Calculated properties

Q: What does DFT (LDA) give for tetragonal V2NiCu [P4/mmm, tetragonal]?
A: The volume is 11.4 Å³ per atom.

Q: What does PET-OMat-S (machine-learned potential) give for trigonal CsKNaSb [P-3m1, trigonal] (uniaxial strain ∥ [11-20]: -4.5%) (remark: without LO-TO splitting)?
A: The highest zone-center phonon is 161 cm⁻¹.

Q: What does evGW0@r2SCAN give for cubic K2LiSb [F-43m, cubic]?
A: The computed smallest direct gap is 2.213 eV.

Task: estimate the DFT-r2SCAN result for FeAuF6 [R-3].
Answer: lowest optical phonon at the zone centre (negative if imaginary) 115.0 cm⁻¹

Task: estimate the TASK result for MgCdSSe [P3m1] (at 6 GPa).
Answer: hole mass (harmonic mean over directions) 0.734 m_e

Task: estimate the DFT-PBEsol result for tetragonal ScAl4P5 [I-4, tetragonal] (lattice fixed to that of ScAl4As5) (remark: without LO-TO splitting).
Answer: highest zone-center phonon 360 cm⁻¹

Q: What does DFT-r2SCAN give for orthorhombic Co4GaSn3 [Pmmm, orthorhombic]?
A: The formation energy is 0.17 eV per atom.

Q: What does HISS give for rhombohedral SrAl2HfO6 [R3, rhombohedral] (remark: without LO-TO splitting)?
A: The highest zone-center phonon is 776 cm⁻¹.

Q: What does DFT-PBEsol give for cubic NaMgP [F-43m, cubic] (lattice fixed to that of NaMgAs)?
A: The computed smallest direct gap is 1.137 eV.

Task: estimate the RPA@r2SCAN result for RbCsSc2S4 [P-6m2].
Answer: formation energy -2.07 eV per atom

Q: What does optB88-vdW give for Ca3ZnAl3Sn2 [P-62m]?
A: The density of states within about 0.2 eV of the Fermi level is 0.363 states/eV per atom.

Task: estimate the DFT-r2SCAN result for KCaSb [P4/nmm].
Answer: volume 39.2 Å³ per atom

Q: What does DFT-PBEsol give for monoclinic Sr6SeTe5 [C2/m, monoclinic]?
A: The density is 4.917 g/cm³, the mean distance to the nearest neighbour is 3.216 Å, the lattice constant a is 8.013 Å, the lattice constant b is 13.87 Å, the lattice constant c is 8.008 Å and the β of the conventional cell is 109.5 °.

Q: What does PET-OMat-S (machine-learned potential) give for orthorhombic Au2CuAl [Cmmm, orthorhombic]?
A: The volume is 15.6 Å³ per atom.

Task: estimate the DFT-HSE06 result for cubic MgTe [F-43m, cubic] (uniaxial strain ∥ [110]: -1.2%).
Answer: computed band gap 3.23 eV
Experiment gives unstrained MgTe (F-43m) a band gap of 3.5 eV (quoted in the Experimental column of Table 1).

Q: What does DFT-r2SCAN give for orthorhombic Al2SSe2 [Imm2, orthorhombic] (lattice fixed to that of Ga2SSe2)?
A: The computed band gap is 2.73 eV.

Q: What does DFT-PBEsol give for RbInSnBr6 [P312]?
A: The computed smallest direct gap is 2.214 eV.

Task: estimate the DFT-PBEsol result for orthorhombic WSbO4 [Pnc2, orthorhombic].
Answer: formation energy -1.68 eV per atom

Q: What does DFT-r2SCAN give for rhombohedral ScAl2CNO [R-3m, rhombohedral]?
A: The hole mass (harmonic mean over directions) is 0.431 m_e.

Task: estimate the N12 result for triclinic LiAgGa2Se3Te [P1, triclinic] (lattice fixed to that of LiAgAl2Se3Te).
Answer: computed smallest direct gap 1.239 eV

Task: estimate the DFT (LDA) result for Ta3IrGa5 [P-62m].
Answer: density of states within about 0.2 eV of the Fermi level 0.692 states/eV per atom

Q: What does DFT-PBEsol give for MgMnNi2C [P4/mmm] (remark: not the ground state)?
A: The density of states within about 0.2 eV of the Fermi level is 0.551 states/eV per atom, the spin polarisation near the Fermi level is -18.16 %, the shear modulus (Hill average) is 94.44 GPa, the Young's modulus (Hill average) is 242.3 GPa, the elastic constant C11 is 343.7 GPa and the elastic constant C12 is 110.2 GPa.

Task: estimate the rSCAN result for Cr2Mn3Al [P4/mmm] (at 10 GPa).
Answer: density of states within about 0.2 eV of the Fermi level 0.508 states/eV per atom

Task: estimate the LAK result for tetragonal Ba2ZrTiN4 [P4mm, tetragonal] (+1.2% equibiaxial strain in (001)).
Answer: volume 17.8 Å³ per atom